{"formula": "CdZn₂S₃", "sg": "P6₃mc, hexagonal", "xc": "revPBE", "theoretical smallest valence-to-conduction band gap at the same k-point [eV]": 1.502}
{"formula": "SnGePb₆", "sg": "P-42m, tetragonal", "case": "+0.75% (001) biaxial strain", "xc": "DFT-r2SCAN", "electronic DOS in a window of about ±0.2 eV centered on the Fermi energy [states/eV per atom]": 0.222, "E_strained − E_unstrained [meV atom⁻¹]": 0.537, "mean in-plane stress (negative in compression) [GPa]": 0.269}
{"formula": "InGa₃Al₂N₆", "sg": "P3m1, trigonal", "case": "+1.5% (0001) biaxial strain", "xc": "PBE0@PBE", "theoretical smallest valence-to-conduction band gap at the same k-point [eV]": 2.862}
{"formula": "AgCuO", "sg": "Cmcm, orthorhombic", "xc": "PBE+D3(BJ)", "effective mass of electrons [m0]": 3.46}
{"formula": "Sn3S2Se", "sg": "C2/m", "case": "Immm order", "xc": "DFT-PBEsol", "V/N [Å^3/atom]": 24.4}
{"formula": "Hf₂TiS₃Se₃", "sg": "Cm, monoclinic", "case": "+0.75% (001) biaxial strain", "xc": "PET-MAD-S 1.6+D3(BJ) (machine-learned potential)", "V/N [Å^3/atom]": 22.8}
{"formula": "epsilon1-Cu₃Ge", "case": "[001], [100] shear strain component = +2.4%", "xc": "DFT-PBEsol", "mean distance to the closest neighbouring atom [Å]": 2.538, "shortest Ge–neighbor distance in the first coordination shell [Å]": 2.542, "longest Ge–neighbour distance in the first coordination sphere [Å]": 2.646}
{"formula": "zinc-blende GaP", "sg": "F-43m, cubic", "experimental value": "volume 20.24 Å³/atom (diffraction)", "xc": "DFT-r2SCAN", "V/N [Å^3/atom]": 20.2}
{"formula": "Na₆CS", "sg": "P-6m2, hexagonal", "xc": "PET-MAD-S 1.6 (machine-learned potential)", "V/N [Å^3/atom]": 21.0}
{"formula": "TlGaBi₂", "sg": "P4/mmm, tetragonal", "xc": "PET-MAD-S 1.6 (machine-learned potential)", "remark": "doubtful: it relaxed to a cell whose proportions differ from the given one's by over 8%", "B0 [GPa]": 39}
{"formula": "K₂BiCPO₇", "sg": "P2₁/m, monoclinic", "case": "uniaxial [100] strain of +4.5%, laterally clamped", "xc": "optB88-vdW", "remark": "doubtful", "direction-averaged hole mass mh (harmonic mean) [m0]": 1.545}
{"formula": "GaAlO₃", "sg": "R3, rhombohedral", "case": "biaxially strained by +3% in the (0001) plane, cell otherwise fixed", "xc": "DFT-PBEsol", "direction-averaged hole mass mh (harmonic mean) [m0]": 1.608, "E_strained − E_unstrained [meV atom⁻¹]": 26.52, "mean in-plane stress (negative in compression) [GPa]": 14.23}